First-principles data

Crystal & Space group & System & experimental value & Method & Mean atomic volume [A^3/atom] \\
\hline
CrNbO$_{5}$ & P4/nmm & - & - & r2SCAN+U+rVV10 & 13.0 \\
orthorhombic perovskite calcium iridate & - & - & CaIrO3 (Cmcm): volume = 11.29 Å³/atom (2 K, diffraction) & r2SCAN & 11.4 \\
PdScAlTe5 & P3m1 & - & - & r2SCAN+rVV10 & 29.1 \\
YNbCo & I4/mmm & - & - & r2SCAN & 20.0 \\
Cu2PdSi & Pmmn & no spin & - & r2SCAN & 12.5 \\
magnesium dimolybdate & C2 & - & MgMo2O7 (P21/c): volume = 15.68 Å³/atom (diffraction) & r2SCAN & 15.3 \\
SnGeSi$_{2}$ & I-42d & - & - & r2SCAN & 24.1 \\
Ba2YNbO6 & Fm-3m & - & volume = 14.99 Å³/atom (diffraction) & r2SCAN & 15.1 \\
InSi$_{2}$Sb & P-3m1 & - & - & r2SCAN+rVV10 & 25.3 \\
KNaMo$_{2}$O$_{6}$ & P4/mmm & - & - & r2SCANh & 11.7 \\
Ca$_{4}$Ga$_{5}$As & P2$_{1}$/m & - & - & r2SCAN & 22.7 \\
YCu4Sn & F-43m & - & - & r2SCAN & 15.7 \\